{"formula": "Pd2ScZn3", "sg": "P6/mmm, hexagonal", "xc": "HSE", "DOS within ~0.2 eV of E_F [states/eV per atom]": 0.498, "modulus of rigidity (Hill average) [GPa]": 45.00, "isotropic Young's modulus in the Voigt–Reuss–Hill (VRH) scheme [GPa]": 119.4, "second-order elastic constant C11 [GPa]": 166.4, "second-order elastic constant C12 [GPa]": 82.97, "second-order elastic constant C13 [GPa]": 82.07}
{"formula": "F2Mn2OSe2Sr2", "sg": "I4/mmm, tetragonal", "xc": "HSE", "formation energy from the elements [eV atom⁻¹]": -2.5}
{"formula": "HfS2", "sg": "Pbcn, orthorhombic", "xc": "r²SCAN", "formation energy from the elements [eV atom⁻¹]": -1.7}
{"formula": "tetragonal scheelite BiVO4", "sg": "I41/a", "case": "+1% biaxial strain in the (001) plane", "xc": "GW (G0W0 from PBEsol)", "calculated direct gap E_g,dir [eV]": 3.605}
{"formula": "wurtzite AlN", "sg": "P63mc", "case": "+2.25% shear strain between [0001] and [1-100]", "xc": "PBE0", "calculated direct gap E_g,dir [eV]": 6.481, "lab value": "unstrained AlN (wurtzite, P63mc): band gap = 6.2 eV (300 K, direct)"}
{"formula": "c-BN", "case": "(110) biaxial strain, ε = +2.4%", "xc": "DD-r2SCANH", "calculated direct gap E_g,dir [eV]": 10.68, "lab value": "BN (hexagonal layered, P63/mmc): smallest direct gap = 6.36 eV (film, 300 K, photocurrent excitation spectroscopy)"}
{"formula": "Ca6GeO8", "sg": "Fm-3m, cubic", "xc": "DD-r2SCANH", "calculated direct gap E_g,dir [eV]": 5.522}
{"formula": "HfAu2Zn", "sg": "Fm-3m", "xc": "SCAN", "formation energy from the elements [eV atom⁻¹]": -0.6}
{"formula": "O8PdSrV2", "sg": "P-3, trigonal", "xc": "r²SCAN", "atomic volume [Å^3/atom]": 13}
{"formula": "HfSe", "sg": "F-43m, cubic", "xc": "HSE", "DOS within ~0.2 eV of E_F [states/eV per atom]": 1.184, "average Fermi velocity [10⁵ m/s]": 3.174}
{"formula": "Fe4InTi6Zn", "sg": "I4/mmm, tetragonal", "xc": "r2SCAN+rVV10", "formation energy from the elements [eV atom⁻¹]": -0.2}
{"formula": "LiRuGa2", "sg": "Fm-3m", "xc": "HSE", "calculated bandgap energy [eV]": 0.0}
{"formula": "Zr2N2Se", "sg": "P63/mmc", "case": "at 8 GPa", "xc": "HISS", "lowest zone-center optical phonon frequency (negative if imaginary) [cm⁻¹]": 83.57}
{"formula": "Sn2Sr", "sg": "P-3m1, trigonal", "xc": "HSE", "atomic volume [Å^3/atom]": 33}
{"formula": "Ni3Ti", "sg": "Fmmm, orthorhombic", "xc": "HISS+SOC", "atomic volume [Å^3/atom]": 11, "lab value": "Ni3Ti (P63/mmc): volume = 11.67 Å³/atom (diffraction)"}
{"formula": "Ti2ZrVGe2", "sg": "P-4m2", "case": "-1% biaxial strain in the (001) plane", "xc": "GGA-PBEsol", "atomic volume [Å^3/atom]": 16}
{"formula": "As2ScY", "sg": "R-3m, rhombohedral", "xc": "PET-OMAD-S (machine-learned potential)", "remark": "without LO-TO splitting", "highest phonon wavenumber at q = 0 (without LO–TO splitting) [cm⁻¹]": 265}
{"formula": "Li2GaBSe4", "sg": "I-4", "xc": "GGA-PBEsol", "formation energy from the elements [eV atom⁻¹]": -0.7}
{"formula": "Mg3N4SnSr", "sg": "Cm, monoclinic", "xc": "rMS-RPBEl", "electron effective mass m* [m_e]": 0.18}
{"formula": "alpha-PbO", "sg": "P4/nmm", "xc": "r2SCAN+rVV10", "unit-cell edge length a [Å]": 3.979, "lattice parameter c [Å]": 5.011, "mass per unit volume [g/cm^3]": 9.345, "mean nearest-neighbour distance [Å]": 2.315, "lab value": "a = 3.974, c = 5.022 Å (litharge), density = 9.36 g/cm³ (litharge)"}
{"formula": "Cl2Fe2OS2Sr2", "sg": "I4/mmm, tetragonal", "case": "uniaxial [001] strain of +2%, laterally clamped", "xc": "r²SCAN", "remark": "without LO-TO splitting", "highest phonon wavenumber at q = 0 (without LO–TO splitting) [cm⁻¹]": 352}
{"formula": "Al2F4V", "sg": "I4/mmm, tetragonal", "xc": "r²SCAN", "net magnetic moment μ [μ_B/atom]": 0.3}
{"formula": "CN3Nb2Zr2", "sg": "Cmmm, orthorhombic", "xc": "r²SCAN", "unit-cell edge length a [Å]": 6.413, "b [Å]": 9.061, "lattice parameter c [Å]": 3.206, "mass per unit volume [g/cm^3]": 7.529, "mean nearest-neighbour distance [Å]": 2.212}
{"formula": "LuAu4", "sg": "I4/mmm", "xc": "HSE", "atomic volume [Å^3/atom]": 20}
{"formula": "ilmenite-type GeMgO3", "sg": "R-3, rhombohedral", "case": "-2% [0001] uniaxial strain", "xc": "r²SCAN", "unit-cell edge length a [Å]": 4.960, "lattice parameter c [Å]": 13.47, "mass per unit volume [g/cm^3]": 5.031, "mean nearest-neighbour distance [Å]": 1.890, "shortest O nearest-neighbour distance [Å]": 1.860, "distance from O to its farthest first-shell neighbor [Å]": 2.156, "lab value": "GeMgO3 (ilmenite, R-3): a = 4.936, c = 13.76 Å (high-pressure form); unstrained GeMgO3 (ilmenite, R-3): density = 4.97 g/cm³"}
{"formula": "InO2Tl", "sg": "R-3m, rhombohedral", "xc": "PET-OMAD-S (machine-learned potential)", "atomic volume [Å^3/atom]": 15}
{"formula": "Ga4LuS8Sc", "sg": "C2/m, monoclinic", "xc": "r²SCAN", "bulk modulus [GPa]": 75}
{"formula": "BiO10TaV2", "sg": "Amm2, orthorhombic", "case": "at the lattice parameters of TaNbV2O10", "xc": "evGW0@r2SCAN", "calculated bandgap energy [eV]": 2.7}
{"formula": "AuBiO4", "sg": "I-4, tetragonal", "xc": "GGA-PBEsol", "lowest zone-center optical phonon frequency (negative if imaginary) [cm⁻¹]": 119.6}
{"formula": "Cd5OSe4", "sg": "I-4m2, tetragonal", "xc": "GGA-PBEsol", "lowest zone-center optical phonon frequency (negative if imaginary) [cm⁻¹]": 28.71}
{"formula": "AlLiPdZr", "sg": "F-43m, cubic", "xc": "GGA-PBEsol", "electron effective mass m* [m_e]": 1.06}
{"formula": "B2PtRh", "sg": "I-4m2, tetragonal", "case": "under 4.5 GPa pressure", "xc": "r²SCAN", "DOS within ~0.2 eV of E_F [states/eV per atom]": 0.450, "average Fermi velocity [10⁵ m/s]": 5.016}